crystal; space group; system; observed; functional; atomic volume [Å³/atom]
tetragonal K2SeCl2Br4; I4/m, no. 87; -; -; r²SCAN0; 30.1
rhombohedral ZrTi3S8; R-3m, no. 166; -; -; r²SCAN+D3(BJ); 20.6
Ge7Se6Te; C2/m; at 3 GPa; -; PET-OMat-S (machine-learned potential); 22.2
4H-SiC; P63mc; started as P63mc (form 2); SiC (R3m): volume 10.33 Å³/atom (diffraction); MS-B86bl; 10.5